compound & symmetry & functional & result & expt. \\
\hline
CZTSe & Fmm2 & MACE-MPA-0 (machine-learned potential) & cell volume per atom 24 Å3/atom & Cu2ZnSnSe4 (I-42m): volume 22.93 Å³/atom (diffraction) \\
RuWO5 & Amm2 & r²SCAN & near-Fermi-level density of states (DOS, window half-width ≈ 0.2 eV) 0.234 states/eV per atom & - \\